DFT results

Task: estimate the GGA-PBEsol result for BaScF<sub>5</sub> (space group P4/mmm, tetragonal).
Answer: formation energy -3.87 eV per atom

Q: What does AM05 give for Sr2SH2 (space group P-3m1)?
A: The hole mass (harmonic mean over directions) is 0.540 m_e.

Task: estimate the GGA-PBEsol result for Ti<sub>6</sub>Al<sub>2</sub>As (space group P-62m, hexagonal) (using the Ti<sub>6</sub>Ga<sub>2</sub>As cell parameters).
Answer: resistivity from phonons at 300 K (in the basal plane) 141.7 μΩ cm, resistivity from phonons at 300 K (along c) 24.07 μΩ cm, electron-phonon coupling constant λ 0.424 and electrons' mean free path at 300 K 3.035 nm

Q: What does HSE give for NaMgZnBO<sub>3</sub>Br<sub>2</sub> (space group R3, rhombohedral)?
A: The volume is 21.4 Å³ per atom.

Q: What does GGA-PBEsol give for Ir<sub>4</sub>SbAs<sub>3</sub>Se<sub>4</sub> (space group R3, rhombohedral)?
A: The hole mass (harmonic mean over directions) is 0.423 m_e, the shear modulus (Hill average) is 99.22 GPa, the Young's modulus (Hill average) is 248.3 GPa, the highest zone-centre vibration of the computed cell is 268.1 cm⁻¹, the energy of mixing from IrSbSe and IrAsSe in the P213 structure is 22.50 meV/atom and the Poisson's ratio (Hill average) is 0.251.

Task: estimate the r²SCAN result for CsRbHOCl (space group P1, triclinic) (under biaxial strain of +0.75% in the (001) plane).
Answer: longest distance from Cl to its first shell of neighbours 2.916 Å and strain normal to the (001) plane -0.415 %

Task: estimate the GGA-PBEsol result for SrHg<sub>2</sub>Mg<sub>2</sub> (space group I4/mmm, tetragonal).
Answer: lowest optical phonon at the zone centre (negative if imaginary) 49.48 cm⁻¹

Task: estimate the r2SCAN+D3(BJ) result for SiC (space group Cmmm) (at 4 GPa).
Answer: volume 13.8 Å³ per atom
Experiment gives SiC (R3m) at ambient pressure a volume of 10.33 Å³/atom (diffraction).